IrCu (Pm-3m) / DFT-HSE06 / energy of formation 0.34 eV/atom
SrHfPb2O6 (F-43m) / DFT-HSE06 / energy of formation -2.07 eV/atom
Cs2YScSe4 (P-3m1) / DFT-PBEsol / volume 29.7 Å³/atom
Mg2Cd2HgTe5 (Cm, no. 8) / DFT-PBEsol / calculated smallest direct gap 0.921 eV
RuPt4NiGe4 (Amm2, no. 38) / DFT (LDA) / density of states within about 0.2 eV of the Fermi level 0.513 states/eV per atom
Sc2PSbO8 (Cmmm, no. 65) / SevenNet-0 (machine-learned potential) / bulk modulus 180 GPa
Bi4SSeTe4 (R3m), +1% uniaxial strain along [11-20] / DFT (LDA) / calculated band gap 0.17 eV
CI3F (Pnma, no. 62), at 6 GPa / r²SCAN+D3(BJ) (remark: doubtful) / hole mass (harmonic mean over directions) 0.748 m_e
Rb3K2LiAs2 (R-3m, no. 166), at the lattice parameters of Rb3K2LiSb2 / DFT-r2SCAN / bulk modulus 7 GPa
V3Mn2ReCo3Pt3 (P-1, no. 2), +1.5% (100) biaxial strain, out-of-plane dimension fixed / DFT-PBEsol (remark: doubtful) / net moment 0.29 μB/atom
Al7P2As3Sb2 (Cm) / GFN1-xTB (tight binding) / volume 22.4 Å³/atom
BaCu2O2 (I41/amd, no. 141) / DFT (LDA) / hole mass (harmonic mean over directions) 0.925 m_e
Cu2ZnO3 (P-3m1, no. 164) / MACE-MPA-0 (machine-learned potential) (remark: without LO-TO splitting) / top optical phonon 408 cm-1
2H-copper aluminum oxide, +1.5% (10-10) biaxial strain, out-of-plane dimension fixed / HSEsol / calculated smallest direct gap 3.929 eV
Rb2NaCrI6 (P-3m1, no. 164) / DFT-HSE06 / largest spin moment on one atom 3.234 μB
beta-PbO (Pbcm) / r²SCAN+D3(BJ) / calculated smallest direct gap 2.718 eV; vs experiment: PbO (P4/nmm): smallest direct gap 2.84 eV (300 K, optical absorption)
Ti2MoGe6 (C222, no. 21), (001) in-plane biaxial strain of -0.5% / SevenNet-l3i5 (machine-learned potential) / volume 15.9 Å³/atom
Ti2Ni3Rh3 (R-3m, no. 166) / rMS-RPBEl (remark: doubtful: it includes the strain energy of another functional's geometry) / energy of formation -0.56 eV/atom
NiRhPdGa (F-43m, no. 216) / DFT-PBEsol / net moment 0.20 μB/atom
Nb8Ru (I4/mmm, no. 139) / PET-OMat-S (machine-learned potential) / energy of formation -0.11 eV/atom
CsHTe (P21/m, no. 11), at 1 GPa / DFT-HSE06 / calculated smallest direct gap 2.615 eV
YLiGa (C2/m, no. 12) / SevenNet-0 (machine-learned potential) (remark: doubtful: it relaxed to a cell whose proportions differ from the given one's by over 8%) / energy of formation -0.43 eV/atom
Pb4H6Cl10Si4 (P-1) / r²SCAN+D3(BJ) / volume 25.7 Å³/atom
AuAlSe2 (I-42d, no. 122) / SevenNet-0 (machine-learned potential) / volume 25.4 Å³/atom